{"compound": "SrFeRhP2", "space_group": "I-4m2", "method": "LAK", "average volume per atom [Å³ per atom]": 18.1}
{"compound": "AlB2N3", "space_group": "P3m1", "system": "at 5 GPa", "method": "GGA-PBEsol", "average volume per atom [Å³ per atom]": 7.2}
{"compound": "scandium titanium boride ScTi2B4", "space_group": "Immm", "method": "r²SCAN", "average volume per atom [Å³ per atom]": 10.3}
{"compound": "Zr6C2O", "space_group": "P-31m", "method": "HSE12s", "average volume per atom [Å³ per atom]": 16.8}
{"compound": "yttrium zirconium arsenide YZrAs2", "space_group": "R-3m", "method": "optB88-vdW", "average volume per atom [Å³ per atom]": 22.5}
{"compound": "NbZr3CN3", "space_group": "Pmm2", "method": "HSE03", "average volume per atom [Å³ per atom]": 11.7}
{"compound": "cesium sodium magnesium antimonide CsNaMg2Sb2", "space_group": "P-3m1", "method": "SevenNet-l3i5 (machine-learned potential)", "average volume per atom [Å³ per atom]": 32.6}
{"compound": "antiferroelectric potassium cyanide", "method": "GGA-PBEsol", "average volume per atom [Å³ per atom]": 22.2}
{"compound": "LiMg3La2Pd4 intermetallic", "space_group": "C222", "method": "optB88-vdW", "average volume per atom [Å³ per atom]": 21.2}
{"compound": "SeOF2 (seleninyl difluoride)", "space_group": "Pca2_1", "method": "rVV10", "average volume per atom [Å³ per atom]": 15.7, "experimental value": "volume 16.44 Å³/atom (diffraction)"}
{"compound": "Pb5S4Se", "space_group": "R-3m", "method": "PET-OMAD-S (machine-learned potential)", "average volume per atom [Å³ per atom]": 26.3}
{"compound": "Ga2AlSb2As", "space_group": "Imm2", "method": "GGA-PBEsol", "average volume per atom [Å³ per atom]": 26.7}
{"compound": "KIrS2", "space_group": "P-3m1", "method": "GGA-PBEsol", "average volume per atom [Å³ per atom]": 19.9}
{"compound": "GaS", "space_group": "R-3m", "method": "r2SCAN+D4", "average volume per atom [Å³ per atom]": 21.6, "experimental value": "GaS (P63/mmc): volume 21.57 Å³/atom (diffraction)"}
{"compound": "Rb2Li2MgZnSe4", "space_group": "C222", "method": "MACE-MPA-0 (machine-learned potential)", "average volume per atom [Å³ per atom]": 26.5}
{"compound": "W4Rh intermetallic", "space_group": "R-3m", "method": "optB86b-vdW", "average volume per atom [Å³ per atom]": 15.6}
{"compound": "lithium nickel bromide LiNiBr4", "space_group": "I-4", "method": "GGA-PBEsol", "remark": "not the ground state", "average volume per atom [Å³ per atom]": 28.8}
{"compound": "titanium vanadium carbide TiVC", "space_group": "I4_1md", "method": "r2SCAN+SOC", "average volume per atom [Å³ per atom]": 11.9}
{"compound": "Al4NP2As", "space_group": "Amm2", "method": "PET-OMAD-S (machine-learned potential)", "average volume per atom [Å³ per atom]": 18.0}
{"compound": "magnesium mercury zinc sulfide MgHg2Zn3S6", "space_group": "P3m1", "system": "at 1.5 GPa", "method": "HSE", "average volume per atom [Å³ per atom]": 21.9}
{"compound": "Sr3Al2As3P", "space_group": "C2", "system": "-1.2% strain applied along the [100] axis", "method": "GGA-PBEsol", "average volume per atom [Å³ per atom]": 25.6}
{"compound": "ScPdAg intermetallic", "space_group": "I4mm", "method": "BEEF-vdW", "average volume per atom [Å³ per atom]": 18.5}
{"compound": "Hg5SSe2Te2", "space_group": "R3m", "method": "PET-OMAD-S+D3(BJ) (machine-learned potential)", "average volume per atom [Å³ per atom]": 29.3}
{"compound": "strontium bismuth oxide SrBi2O4", "space_group": "R-3m", "method": "PBEsol+D3(BJ)", "average volume per atom [Å³ per atom]": 18.7}